Computed values

[DFT (r2SCAN)] Cu2ZnSiSe4 [I-4], Au substituting for Zn, 1 in 4: substitution energy E_sub = 1.9 eV
[DFT-PBEsol] orthorhombic SnWS4 [Imma, no. 74]: formation energy per atom = -0.5 eV per atom
[DFT-PBEsol] Cu3Au-type Ir3Zr(111) slab, slab thickness = 9.2 Å: computed bandgap = 0.0 eV
[HSEsol] sulvanite-type Cu3TaSe4 [P-43m], neutral Cu-on-Ta antisite, 32-atom cell: computed largest gap near EF = 1.457 eV, computed energy separation between the highest filled and lowest empty states = 0.000 eV, net spin magnetization integrated over the cell = 2 Bohr magnetons, highest spin moment of any atom = 0.269 Bohr magnetons; vs experimental value: undoped Cu3TaSe4 (P-43m): band gap = 2.43 eV (powder, optical absorption)
[DFT (r2SCAN)] trigonal HgCd2S2Te(11-20) slab [P3m1, no. 156], slab thickness = 6.4 Å: electron affinity (EA) = 4.2 eV
[r2SCAN+D3(BJ)] Ag [Fm-3m], (111) surface, 12.0 Å film: electronic density of states near the Fermi level (within about 0.2 eV) = 0.279 states/eV per atom
[DFT-PBEsol] VNbO4 [Cmmm]: unit-cell edge length a = 6.571 Å, unit cell dimension b = 6.664 Å, unit cell dimension c = 2.952 Å, theoretical density = 5.340 g/cc, average nearest-neighbor distance ⟨dNN⟩ = 1.970 Å, average distance d_avg from V to the 6 nearest atoms = 1.965 Å
[rVV10] monoclinic AgBP2S6 [C2, no. 5], two-dimensional crystal, 1L nanosheet: formation energy per atom = -0.1 eV per atom
[DFT (LDA)] calcite-type GaBO3 [R-3c], neutral B-on-Ga antisite, 40-atom cell, from the pure elements (remark: doubtful: it includes the strain energy of another functional's geometry): defect formation energy = 2.2 eV
[DFT-PBE] orthorhombic MoW2(001) slab [Fmmm, no. 69], slab thickness = 13.5 Å: average nearest-neighbor distance ⟨dNN⟩ = 2.699 Å, film thickness measured between the outermost atomic centers = 11.05 Å, min. internuclear distance = 2.673 Å
[DFT (LDA)] hexagonal tantalum disilicide(0001) slab, slab thickness = 10.9 Å: average nearest-neighbor distance ⟨dNN⟩ = 2.560 Å, film thickness measured between the outermost atomic centers = 8.869 Å, min. internuclear distance = 2.510 Å
[hybrid DFT (HSE06)] rhombohedral ordered Sn0.5Ge0.5Se0.5Te0.5 [R3m, no. 160]: computed lowest direct bandgap = 0.650 eV